Calculated properties

r²SCAN run on BaPtSbO6 (P312) finished: log moment slope with log volume = 0.04, hydrostatic bulk modulus = 89.9 GPa
r2SCAN+U run on FePaV2O6 (P1) finished: electron mass (at 14° from a) = 13 m_e
r²SCAN run on tetragonal La2TiRh4Ge3 (P-4m2) finished: electrons per atom (filled shells, Rh 4d) = 8.3, band centre from the Fermi level (filled shells, Rh 4d) = -2.87 eV, electrons per atom (filled shells, Ge 4s) = 1.4, band centre from the Fermi level (filled shells, Ge 4s) = -9.25 eV, electrons per atom (filled shells, Ge 4p) = 2.8, band centre from the Fermi level (filled shells, Ge 4p) = -3.39 eV
r2SCAN+U run on MnSb2O6 (C2/m) finished: volume = 11.8 Å³ per atom [experiment: MnSb2O6 (P321): volume 11.73 Å³/atom (diffraction)]
r2SCAN+rVV10 run on trigonal RbZnSbBr6 (P312) finished: field gradient Vzz (Br) = -21.0 ×10²¹ V/m², field gradient's asymmetry (Br) = 0.71, quadrupole coupling size (Br) = 157 MHz, highest NQR line (Br) = 84.9 MHz
r2SCAN+rVV10 run on rhombohedral Ba4NpS6 (R-3c) finished: nearest neighbours (Np–S) = 2.70 Å, nearest neighbours (Ba–S) = 3.12 Å
r2SCAN+rVV10 shifted to the HSE06 gap run on monoclinic GdBrCl2 (C2/m) finished: onset of direct absorption at 1 per μm = 5.66 eV, calculated onset above band gap = 0.37 eV, onset of direct absorption at 10 per μm = 5.76 eV, direct absorption at 589 nm = 0.00 per μm, efficiency of an ideal solar cell 0.5 μm thick by direct absorption = 0.0 %
r²SCAN run on monoclinic Ca3Mg7Ir4 (C2/m) finished: states at the Fermi level per eV per atom of its element (Ca 3d) = 0.18, states at the Fermi level per eV per atom of its element (Ir 5d) = 0.28
r²SCAN run on monoclinic EuGd2BeO5 (P2_1/c) finished: bulk over shear modulus = 1.90, longitudinal sound speed = 5.50 km/s, transverse sound speed = 3.06 km/s, mean sound speed = 3.41 km/s, Debye temperature = 442 K, minimum lattice thermal conductivity = 1.2 W/(m K)
r2SCAN+rVV10 run on C6H4Cl8N2P4 (P21/c) finished: energy above hull = 158 meV/atom, cohesive energy = 4.14 eV/atom, density = 1.94 g/cm³
r2SCAN+U run on trigonal NiNpMoO6 (P-31c) finished: electrons per atom (filled shells, Ni 3d) = 8.2, band centre from the valence band top (filled shells, Ni 3d) = -3.60 eV, electrons per atom (filled shells, Np 6d) = 1.6, band centre from the valence band top (filled shells, Np 6d) = -4.98 eV, electrons per atom (filled shells, Np 5f) = 3.6, band centre from the valence band top (filled shells, Np 5f) = -2.54 eV
r²SCAN run on LaYSc6 (P-6m2) finished: bulk modulus = 47 GPa
r²SCAN run on Mn3Ni2RhP3 (Amm2) finished: states at the Fermi level = 0.34 per eV per atom
r²SCAN run on rhombohedral NbMo6 (R-3m) finished: shear modulus = 116 GPa, Young's modulus = 303 GPa, Poisson ratio = 0.30, density = 9.96 g/cm³, hydrostatic bulk modulus = 258 GPa, universal anisotropy index = 0.34
r2SCAN shifted to the HSE06 gap run on cubic Sr6PbO8 (Fm-3m) finished: refractive index at long wavelengths = 1.87, electronic permittivity = 3.49, refractive index at 589 nm = 1.93, Abbe number = 19, onset of direct absorption at 1 per μm = 3.13 eV, calculated onset above band gap = 0.18 eV
r²SCAN run on tetragonal Nd2AlO3N (I4mm) finished: mean Bader charge (Nd) = 2.07 e, mean Bader charge (Al) = 2.57 e, mean Bader charge (O) = -1.58 e, mean Bader charge (N) = -1.99 e
r2SCAN+rVV10 run on orthorhombic CH7ClCuN2O6 (Pnma) finished: bulk over shear modulus = 2.09, longitudinal sound speed = 3.91 km/s, transverse sound speed = 2.11 km/s, mean sound speed = 2.36 km/s, Debye temperature = 331 K, minimum lattice thermal conductivity = 1.0 W/(m K)
r2SCAN+rVV10 run on tetragonal Ba2IrZnN (P4/mmm) finished: elastic constant (C11) = 104 GPa, elastic constant (C12) = 19.0 GPa, elastic constant (C13) = 30.2 GPa, elastic constant (C33) = 309 GPa, elastic constant (C44) = 23.7 GPa, elastic constant (C66) = 11.0 GPa
r2SCAN+U run on rhombohedral MgMnO3 (R-3) finished: net magnetic moment = 0.60 μB per atom
r2SCAN+U run on tetragonal Rb2TlNpF8 (I-4m2) finished: magnetisation = 0.10 T
r2SCAN shifted to the HSE06 gap run on triclinic Na4ZnP6O18·6H2O (P-1) finished: refractive index at 589 nm (at 36° from b) = 1.49, refractive index at 589 nm (nearly perpendicular to the ab plane) = 1.50, refractive index at 589 nm (at 20° from a) = 1.52
r²SCAN run on monoclinic U2TaS6 (P2_1/c) finished: calculated least direct gap = 0.21 eV, calculated band gap with spin-orbit coupling = 0.18 eV
r²SCAN run on trigonal CaMgSnF6 (P312) finished: energy above hull = 123 meV/atom, cohesive energy = 4.75 eV/atom, density = 3.65 g/cm³, formation energy with spin-orbit coupling = -3.371 eV/atom
r²SCAN run on cubic Ti6ZnGa (Pm-3) finished: bulk modulus = 116 GPa
HSE run on tetragonal PuHI (P4/nmm) finished: calculated band gap = 0.51 eV
r2SCAN+rVV10 run on rhombohedral SnSbSe (R-3m) finished: bulk modulus = 30 GPa
r2SCAN+rVV10 run on monoclinic La6BiP2S3 (C2/m) finished: interband ε2 (0.5 eV) = 25, interband ε2 (0.75 eV) = 6.3, interband ε2 (1 eV) = 2.9, interband ε2 (1.25 eV) = 1.6, interband ε2 (1.5 eV) = 1.4, interband ε2 (2 eV) = 3.0
r²SCAN run on hexagonal Sc6CuP2 (P-62m) finished: states at the Fermi level = 0.55 per eV per atom
r²SCAN run on tetragonal YNi2GeSi (I4mm) finished: unscreened plasma energy of free electrons = 4.96 eV, least unscreened plasma energy over polarisations = 4.49 eV, lowest plasmon = 16.38 eV, plasmonic quality −ε1/ε2 at 633 nm = 0.06, sunlight absorbed by an opaque piece = 44 %, daylight through a 10 nm film = 41 %
r²SCAN run on cubic YScMgGa (F-43m) finished: absorption of a small sphere in water (400 to 700 nm) = 14 μm²/μm³, absorption of a small sphere in water (700 to 1350 nm) = 3.9 μm²/μm³
r²SCAN run on tetragonal Ba2NiAsN (P4/mmm) finished: quadrupole coupling size (Ni) = 10.7 MHz, highest NQR line (Ni) = 5.35 MHz, field gradient Vzz (As) = 25.6 ×10²¹ V/m², field gradient's asymmetry (As) = 0.00, quadrupole coupling size (As) = 193 MHz, highest NQR line (As) = 96.4 MHz
r²SCAN run on Ca2Mg6Zn3 (P-62m) finished: resistivity times mean free path along worst axis = 16.7 ×10⁻¹⁶ Ω m²